First-principles data

Formula	Space group	Method	Result	measured
zirconium ditelluride(0001) surface	#166	r2SCAN+D4	surface formation energy 0.11 J m⁻²	-
Cr4Ti5GeO18	#1	HSE06, on the structure from r2SCAN+U	ion-clamped dielectric constant 5.26	-
fergusonite yttrium niobate	-	HSE06	calculated minimum direct energy gap 5.45 eV; calculated fundamental gap including spin–orbit effects 5.28 eV; density 5.56 g cm⁻³; formation energy with respect to competing phases -99 meV per atom	band gap 4.55 eV (monoclinic fergusonite, powder, UV-vis diffuse reflectance), band gap 4.4 eV (transmittance), density 5.52 g/cm³
KZn2Bi2 intermetallic	#139	r2SCAN+rVV10	bulk modulus B 28 GPa	-
Cr3BeSiB4	#44	PBEsol	formation enthalpy -0.46 eV/atom	-
Ba3C6F5	P3m1	r2SCAN	formation enthalpy -2.23 eV/atom	-
Rb3Sb2Br9	P-3c1	r2SCAN+rVV10	formation enthalpy -1.28 eV/atom	-
In3AsSe6	#2	r2SCAN+rVV10	LTC in the direction of easiest heat flow at 300 K from the phonon Boltzmann equation at the r2SCAN level 1.33 W m⁻¹ K⁻¹	-